Calculated properties

Task: estimate the DFT (PBEsol) result for MgLa2MoO6 (No. 148).
Answer: volume 12.3 Å³/atom

Q: What does optB86b-vdW give for Fe2Rh5Pt (No. 139) (remark: doubtful: it includes the strain energy of another functional's geometry)?
A: The energy of formation is -0.07 eV/atom.

Q: What does DFT (PBEsol) give for IrCo11 (P-62m)?
A: The energy of formation is 0.01 eV/atom.

Task: estimate the HSE06 hybrid DFT result for AcCd2BiO6 (R3).
Answer: calculated smallest direct gap 2.420 eV and hole mass (harmonic mean over directions) 2.607 m_e

Q: What does PBEsol+DMFT give for VW3N5 (No. 8)?
A: The largest lasting moment of a d shell in the paramagnet is 0.524 μB, the largest instantaneous moment of a d shell is 1.770 μB and the mass enhancement of the quasiparticles is 1.317.

Q: What does PET-OMAD-S (machine-learned potential) give for WPt4 (No. 87) (under biaxial strain of +1.2% in the (110) plane)?
A: The volume is 15.1 Å³/atom.

Q: What does DFT (PBEsol) give for Sn4Hg2S3Te3 (No. 6) (at a pressure of 2 GPa)?
A: The calculated smallest direct gap is 0.501 eV.

Q: What does PBEsol+DMFT give for Al3Mo2Cu (No. 123) (under biaxial strain of +1% in the (001) plane)?
A: The largest lasting moment of a d shell in the paramagnet is 0.088 μB, the largest instantaneous moment of a d shell is 1.736 μB and the mass enhancement of the quasiparticles is 1.067.

Q: What does DFT (PBEsol) give for MnFe2Co4Pd2 (No. 156)?
A: The density of states within about 0.2 eV of the Fermi level is 1.283 states/eV per atom, the spin polarisation near the Fermi level is -36.62 % and the largest spin moment on one atom is 2.657 μB.

Experimentally, unstrained In2S3 (beta, tetragonal, I41/amd) has a band gap of 2.0 eV (single crystal, optical absorption).
Task: estimate the HSE06 hybrid DFT result for corundum-type In2S3 (uniaxial [11-20] strain of +0.5%).
Answer: calculated band gap 1.46 eV

Task: estimate the r2SCAN meta-GGA result for Mn14RuCo (No. 123).
Answer: volume 10.6 Å³/atom

Task: estimate the SevenNet-l3i5 (machine-learned potential) result for Ge6TeSe3S2 (P1) (-2% biaxial strain in the (001) plane).
Answer: energy relative to the unstrained cell 3.485 meV/atom and mean in-plane stress, positive in tension -1.156 GPa

Q: What does vdW-DF-cx give for AgBiTe2 (No. 166) (initial space group P-3m1)?
A: The energy of formation is -0.11 eV/atom.

Task: estimate the DFT-LDA result for Na2SnI4 (No. 65).
Answer: lowest optical phonon at the zone centre (negative if imaginary) 33.96 cm⁻¹

Q: What does AM05 give for Ag2F3 (No. 167) (initial space group R-3c) (remark: doubtful: it includes the strain energy of another functional's geometry)?
A: The energy of formation is -0.96 eV/atom.

Task: estimate the SevenNet-l3i5 (machine-learned potential) result for ZrHf4Co (P4/mmm) (+2.4% uniaxial strain along [001], other dimensions held).
Answer: energy relative to the unstrained cell 4.870 meV/atom and uniaxial stress, positive in tension 3.068 GPa

Q: What does WC give for ScInO3 (P63/mmc)?
A: The mean electron mass is 0.29 m_e.

Q: What does HLE17 give for PSF3 (Pmn21) (at 6 GPa)?
A: The calculated smallest direct gap is 5.311 eV.

Task: estimate the MACE-MPA-0 (machine-learned potential) result for BaYAgSe3 (No. 63) (ε_biax = +2% in the (001) plane, all other strains zero).
Answer: energy relative to the unstrained cell 6.923 meV/atom and mean in-plane stress, positive in tension 1.922 GPa

Task: estimate the DFT (PBEsol) result for Zr2WSi2 (No. 127) (under biaxial strain of +2.4% in the (001) plane).
Answer: reflectance at 589 nm 48.30 %, extinction coefficient at 589 nm 2.594, refractive index at 193 nm 2.127 and extinction coefficient at 193 nm 2.578

Task: estimate the DFT (PBEsol) result for YPt4Ag (No. 216).
Answer: bulk modulus 194 GPa

Q: What does optB88-vdW give for PbMn2F6 (P-31m) (spins ferromagnetic)?
A: The volume is 15.6 Å³/atom.

Task: estimate the r2SCAN meta-GGA result for Fe4SiGe3 (No. 229).
Answer: energy of formation 0.18 eV/atom

Q: What does r2SCAN meta-GGA give for TiCo2IrSi5 (No. 156) (under biaxial strain of +0.5% in the (0001) plane)?
A: The density of states within about 0.2 eV of the Fermi level is 0.482 states/eV per atom, the energy relative to the unstrained cell is 0.497 meV/atom and the mean in-plane stress, positive in tension is 1.308 GPa.